DFT results

| Compound | Space group | Theory | Remark | Computed band gap [eV] | experiment |
|---|---|---|---|---|---|
| cubic Cu3Al5As2Se6 | I-43m | HSE06 hybrid DFT | - | 2.36 | - |
| Bi3Mn2SbSeS7 | P21/m | HSE06 hybrid DFT | - | 1.63 | - |
| cubic Hg3BeTe4 | P-43m | HSE06 hybrid DFT | - | 0.93 | - |
| monoclinic ordered GeSe0.8S0.2 | C2/m | HSE06 hybrid DFT | - | 0.15 | - |
| tetragonal Li8PbHg4Sn3Te16 | P-4 | HSE06 hybrid DFT | - | 0.98 | - |
| orthorhombic Bi2MgO6 | Pnma | HSE06 hybrid DFT | - | 1.77 | Bi2MgO6 (P42/mnm): optical gap = 1.61 eV (diffuse reflectance) |
| rhombohedral Na2ScSbSe4 | R-3m | r2SCAN+rVV10 | - | 1.19 | - |
| monoclinic NaCu3Hf2O6 | C2/m | HSE06 hybrid DFT | - | 3.69 | - |
| CsGdI4 | Pbcm | HSE06 hybrid DFT | - | 3.34 | - |
| tetragonal PbCu16Zn8Ge7S32 | P-4 | r2SCANh | - | 1.04 | - |
| tetragonal Cs3TaP8 | I4/mcm | HSE06 hybrid DFT | - | 2.04 | - |
| trigonal Ca2Mg3AgAs4 | P-3m1 | r2SCAN meta-GGA | - | 0.00 | - |
| orthorhombic MnTi2O6 | Pbcn | HSE06 hybrid DFT | - | 2.94 | - |
| orthorhombic SrCa3Y2Hf8Cu3Te6 | Cmmm | r2SCAN meta-GGA | - | 0.00 | - |
| InGaS2 | Pmn21 | DD-RSH-CAM with spin-orbit coupling | - | 2.64 | - |
| tetragonal LiAlSiO4 | I-4 | DD-r2SCANH | - | 9.82 | - |
| triclinic Y2Zr5O13 | P1 | PBE0 | - | 6.48 | - |
| NaOH·H2O | P21/c | HSE06 hybrid DFT | - | 5.99 | - |
| orthorhombic SiOS | Pnma | rev-vdW-DF2 | - | 3.65 | - |
| monoclinic K2VSbSe2S3 | Pm | an optimally tuned hybrid with spin-orbit coupling | - | 3.04 | - |
| hexagonal BaLaBeO3F | P-6m2 | r2SCAN+rVV10 | - | 2.77 | - |
| tetragonal SiO2 | I-42d | HSE06 hybrid DFT | - | 7.71 | SiO2 (P3221): optical gap = 8.5 eV (the onset of absorption, not the exciton's peak, at 80 K, by optical absorption, on a single crystal) |
| hexagonal LiPb3SiSe4Br3 | P63 | HSE06 hybrid DFT | - | 3.18 | - |
| orthorhombic Al8As6S3 | Cmc21 | HSE06 hybrid DFT | - | 2.79 | - |
| triclinic Sr5Nb2O10 | P1 | r2SCAN+rVV10 | - | 3.21 | - |
| cubic Lu2Ni2O7 | Fd-3m | r2SCAN+U | - | 0.80 | - |
| Sn3B2S6 | R-3m | DFT (PBEsol) | - | 0.00 | - |
| triclinic Sc3Ge6SbTe12 | P-1 | r2SCAN meta-GGA | - | 0.77 | - |
| triclinic ordered Na0.75Li0.25PtAsS2 | P1 | HSE06 hybrid DFT | - | 2.43 | - |
| Li2Mg22N7F25 | P4/mmm | r2SCAN+rVV10 | - | 3.43 | - |
| orthorhombic Ca2Pd2Sb | Immm | r2SCAN meta-GGA | - | 0.00 | - |
| orthorhombic Sm2O2(CO3) | Cmcm | r2SCAN meta-GGA | 4f levels left out | 4.71 | - |